When Ga4TeSe2S in P3m1 is calculated with SevenNet-l3i5+D3(BJ) (machine-learned potential), the mean atomic volume is 26 Å³/atom.
Experiment gives ZnSO4 (Pnma) a volume of 11.48 Å³/atom (diffraction). We ran PET-OMAD-S (machine-learned potential) on zinc(II) sulfate in F-43m and found that its mean atomic volume is 20 Å³/atom.
As measured, unstrained CaGaGeH (P3m1) has a volume of 17.90 Å³/atom (diffraction). When CaGaGeH in P3m1 ((0001) biaxial strain, ε = +2%) is calculated with DFT (LDA), the mean atomic volume is 17 Å³/atom.
We ran SevenNet-0+D3(BJ) (machine-learned potential) on In3Ga3S2Se4 in Cm ((001) biaxial strain, ε = -0.75%) and found that its mean atomic volume is 26 Å³/atom.
When Ti3MoSi3Ge in Pmm2 is calculated with r²SCAN+rVV10, the mean atomic volume is 15 Å³/atom.
When TaW3 in Cmmm is calculated with EAM (force field), the mean atomic volume is 16 Å³/atom.
Experiment gives unstrained Zr3Sn (Pm-3n) a volume of 22.31 Å³/atom (diffraction). When Zr3Sn in Fm-3m ([111] axis strained uniaxially by +3%) is calculated with DFT (PBE), the mean atomic volume is 23 Å³/atom.
When TaW2MoS8 in Pmm2 (-3% uniaxial strain along [100]) is calculated with GFN1-xTB (tight binding), the mean atomic volume is 17 Å³/atom.
When KGe3P3 in Pmc21 ((001) biaxial strain, ε = -1.2%) is calculated with PET-MAD-S 1.6+D3(BJ) (machine-learned potential), the mean atomic volume is 24 Å³/atom.
We ran DFT (r2SCAN) on Sc2InAlO6 in R3 (at 6 GPa) and found that its mean atomic volume is 11 Å³/atom.
We ran DFT (PBE) on TiZr2N3 in P-3m1 and found that its mean atomic volume is 11 Å³/atom.
When B2NP in Amm2 (at 1 GPa) is calculated with GFN1-xTB (tight binding), the mean atomic volume is 12 Å³/atom.